Crystal  Space group  Case  Method  Remark  Result  lab value
KNaAl₂Te₄  I422, No. 97  +3% uniaxial strain along [001]  GW (G0W0@PBE)  -  theoretical direct band gap 2.489 eV  -
GeSi₂O₆  C2, No. 5  -4.5% biaxial strain in the (001) plane  rigid-ion Morse (force field)  -  energy difference ΔE with respect to the unstrained lattice 14.13 meV atom⁻¹; direction-averaged in-plane stress σip (positive for tension) -3.955 GPa  -
Hf₂Nb₃CN₄  Cm, No. 8  +1.5% shear strain between [001] and [010]  PET-MAD-S 1.6 (machine-learned potential)  -  energy difference ΔE with respect to the unstrained lattice 1.514 meV atom⁻¹; shear stress component 2.802 GPa  -
h-BN  P63/mmc  +2% biaxial strain in the (0001) plane  GFN1-xTB (tight binding)  -  me* 0.72 m_e  -
CdPtCl₆  R-3m, No. 166  -  PET-MAD-S 1.6+D3(BJ) (machine-learned potential)  without LO-TO splitting  maximum zone-center phonon frequency (no LO-TO splitting) 342 cm⁻¹  -
TaMoSe₄  P-6m2, No. 187  -  PBEsol  -  average DOS within approximately ±0.2 eV of the Fermi level 0.436 states/eV per atom  -
MgMnZnN₃  Cc, No. 9  +1.2% biaxial strain in the (100) plane  PET-OMat-S (machine-learned potential)  -  energy difference ΔE with respect to the unstrained lattice 2.446 meV atom⁻¹; direction-averaged in-plane stress σip (positive for tension) 2.757 GPa  -
PdAu₇  Fm-3m, No. 225  -  WC  -  theoretical energy gap 0.00 eV  -
ordered Al₀.₇₅In₀.₂₅  I4/mmm, No. 139  -1% biaxial strain in the (001) plane  PBEsol  doubtful: the k-mesh, or the interpolation on it, may be too coarse  c 8.435 Å; density ρ 4.394 g cm⁻³; nearest-neighbor distance averaged over all atoms 2.962 Å; shortest Al–X distance (X in the first shell) 2.962 Å; maximum distance from Al to its first-shell neighbors 2.972 Å; strain along the (001) plane normal 1.284 %  -
Rb₂AgMnF₆  Fm-3m, No. 225  -0.8% uniaxial strain along [111]  vdW-DF-cx  -  average DOS within approximately ±0.2 eV of the Fermi level 0.218 states/eV per atom; spin polarization near the Fermi level 100 %; maximum spin magnetic moment on a single atom 3.663 Bohr magnetons  -
ordered In₀.₅Ga₀.₅P  P3m1, No. 156  -  PBE  without LO-TO splitting  maximum zone-center phonon frequency (no LO-TO splitting) 338 cm⁻¹  In0.5Ga0.5P (alloy, F-43m): highest zone-centre phonon = 372 cm⁻¹ (infrared transmission)
face-centered cubic Cu  -  -  PBEsol  -  bulk modulus B 166 GPa  bulk modulus = 140 GPa (cold-drawn)